Computed values

compound	space group	case	functional	remark	result	observed
Hg3 S2 Te1(11-20) surface	P3m1	d_slab = 8.8 Å	r²SCAN	-	IP 5.48 eV	-
Ir1 S1 Sb1(100) surface	Pmn21	d_slab = 7.7 Å	PBE	-	E_vac − E_CBM 4.93 eV	-
α-As2Se3	-	isolated sheet, 3-layer-thick film	r²SCAN+D3(BJ)	-	average nearest-neighbor distance ⟨dNN⟩ 2.402 Å; thickness d from the bottommost to the topmost atom 13.10 Å; average interlayer spacing 5.021 Å	-
Ag3 Mg1	-	(111) slab, ca. 9 Å thick	PBEsol	-	unit-cell edge length a 5.769 Å; average nearest-neighbor distance ⟨dNN⟩ 2.850 Å; thickness d from the bottommost to the topmost atom 7.232 Å	-
Ga2NAs	P3m1	(11-20) surface, 7.3 Å film	RPBE	doubtful: it includes the strain energy of another functional's geometry	surface energy γ -0.05 J/m2	-
Ag1 Al1(11-20) surface	R-3m	d_slab = 7.3 Å	PBEsol	-	average nearest-neighbor distance ⟨dNN⟩ 2.717 Å; film thickness measured between the outermost atomic centers 5.775 Å; shortest interatomic distance d_min 2.686 Å	-
Pb1 Se1	Cmcm	isolated sheet, thickness 1 layer	LDA	-	IP 4.62 eV	-
Al1 O3 Y1(11-20) surface	R-3c	d_slab = 10.5 Å	PBEsol	-	E_vac − E_CBM 2.45 eV	-
Li1 Pd2 Sb1(110) surface	Fm-3m	d_slab = 11.3 Å	r²SCAN	-	work function φ 4.27 eV	-
Cd1 Cl2	R-3m	isolated sheet, 3-layer-thick film	PBEsol+D3(BJ)	-	calculated energy gap 3.51 eV	bulk Cd1 Cl2 (R-3m): band gap 6.4 eV (single crystal, near-normal-incidence reflectance)
δ′-NbN	-	S(N), on 1 of 18 sublattice sites	PBEsol	-	energy of substitution 3.33 eV	-
In1 O4 Sc1 Zn1	R3m	neutral Zn(Sc), 28 atoms per supercell, pure elements as reference	LDA	doubtful: it includes the strain energy of another functional's geometry	ΔEf 6.73 eV	-
Ag6 As1 O8 P1	P23	-	PBEsol	-	calculated density 6.655 g cm⁻³; average nearest-neighbor distance ⟨dNN⟩ 1.897 Å; unit-cell edge length a 6.035 Å; P–neighbour distance averaged over the 4 closest atoms 1.565 Å; As–neighbour distance averaged over the 4 closest atoms 1.727 Å	-
Cs3KSe6	Cm	-	PBE	doubtful	mean clamped-ion dielectric constant 5.140; directionally averaged long-wavelength refractive index 2.267	-
ordered Ba0.5Sr0.5O	P4/mmm	-	PBEsol	-	heat of formation -2.64 eV per atom	-
In1 N3 Sc2(010) surface	Immm	d_slab = 9.1 Å	LDA	-	E_vac − E_CBM 3.32 eV	-
Ba2HfO4	I4/mmm	(001) surface, 20.3 Å film	PBE	-	average nearest-neighbor distance ⟨dNN⟩ 2.285 Å; film thickness measured between the outermost atomic centers 17.81 Å; shortest interatomic distance d_min 2.068 Å	-
ordered GaTe0.5Se0.25S0.25	P3m1	Sb(S), on 1 of 4 sublattice sites	SevenNet-l3i5+D3(BJ) (machine-learned potential)	-	energy of substitution 1.36 eV	-
La2MnSb4	P-4m2	neutral La interstitial, 28-atom cell	PBEsol	-	average DOS within approximately ±0.4 eV of the Fermi level 0.522 states/eV per atom; net spin magnetization integrated over the cell 0.001 μB; largest local spin magnetic moment μ_spin 3.226 μB	-
Ga3 N8 V3	P-6	O(N) (next to 3 V), on 1 of 16 sublattice sites	PBEsol	-	unit-cell edge length a 8.163 Å; cell parameter along the c axis 3.123 Å; ⟨d⟩ from the doped site to its 3 NNs 1.888 Å; relative change in mean atomic volume 0.296 %	-
ordered AlSb0.25P0.75	P-43m	-	LDA	doubtful: it includes the strain energy of another functional's geometry	mixing energy relative to AlP and AlSb in the F-43m structure 57.92 meV per atom	-
ZnO	F-43m	-	PBEsol	-	mean atomic volume 11.8 Å³ per atom	ZnO (P63mc): volume 11.90 Å³/atom (293 K, diffraction)
WGeSi	Amm2	Ga substituting for Ge (next to 5 Ge and 5 W), 1 in 8	r²SCAN	-	energy of substitution -0.37 eV	-
ordered Mg0.5Cd0.5Cl2	P2/c	-	PBE+D3(BJ)	-	unit-cell edge length a 6.207 Å; unit cell dimension b 7.487 Å; cell parameter along the c axis 6.447 Å; calculated density 3.290 g cm⁻³; average nearest-neighbor distance ⟨dNN⟩ 2.536 Å; β (conventional cell) 110.2 deg	-
W2MoN3	P-6m2	(11-20) surface, 8.5 Å film	r²SCAN	-	work function φ 4.47 eV	-
ordered CdS0.75Se0.25	R-3m	Br(S) (site 2 of 2), on 1 of 12 sublattice sites	r²SCAN	doubtful: it includes the strain energy of another functional's geometry	energy of substitution 0.00 eV	-
V2Si3C5	P3m1	neutral Si vacancy (site 2 of 3), 40-atom cell	LDA	-	average DOS within approximately ±0.4 eV of the Fermi level 0.447 states/eV per atom	-
ordered Al0.125In0.125Ga0.75As	Pm	-	LDA	-	me* 0.03 m₀	-
Y3ScIn2N6	Pmmm	-	LDA	doubtful: it includes the strain energy of another functional's geometry	mixing energy relative to Sc2InN3 and Y2InN3 in the Pmmm structure 27.07 meV per atom	-
S2 Si1	P21/c	isolated sheet, 2-layer-thick film	LDA	doubtful	me* 0.98 m₀	-
w-BN	P63mc, hexagonal	Zn replacing B, 1 in every 18 substituted	PBE+D3(BJ)+U	doubtful	net spin magnetization integrated over the cell 0.437 μB; largest local spin magnetic moment μ_spin 0.063 μB	-
211 MAX phase Zr2CAl(10-10) surface	-	d_slab = 11.4 Å	PET-OMAD-S (machine-learned potential)	-	surface energy γ 2.18 J/m2	-